Calculated properties

BST50 in Fm-3m was studied in B3LYP, where its calculated lowest direct bandgap equals 3.618 eV. In experiments on BaSrTi2O6 (alloy, Pm-3m), the smallest direct gap is 3.96 eV (film, optical transmittance). WMoS4 in Pm (+1% biaxial strain in the (001) plane, other dimensions held) was studied in PBE+D3(BJ), where its calculated lowest direct bandgap equals 1.620 eV. In the lab, unstrained Mo0.5W0.5S2 (alloy, P63/mmc) shows a smallest direct gap of 1.86 eV (300 K, A exciton transition energy, exciton binding not added). ordered Ge1.5Si1.5N4 in P-6 (+1% (0001) biaxial strain) was studied in HSE06@PBE, where its calculated lowest direct bandgap equals 4.237 eV. GaBNP in P3m1 was studied in PBE+D4, where its calculated lowest direct bandgap equals 0.553 eV. Within PBE, α-gallium oxide in R-3c (under an applied pressure of 6 GPa) is found to have a calculated lowest direct bandgap of 3.336 eV. Experiment gives Ga2O3 (α (corundum), R-3c) at ambient pressure a smallest direct gap of 5.3 eV. Within HSE06@PBE, ordered Cd0.5Zn0.5S in P-4m2 is found to have a calculated lowest direct bandgap of 2.516 eV. Ba3In2O6 in I4/mmm (-1.2% strain applied along the [001] axis) was studied in LDA, where its calculated lowest direct bandgap equals 1.430 eV. Within PBEsol, magnesium oxide (-0.8% (111) biaxial strain) is found to have a calculated lowest direct bandgap of 4.708 eV. Experimentally, unstrained MgO (Fm-3m) has a band gap of 8.0 eV (probably optical gap).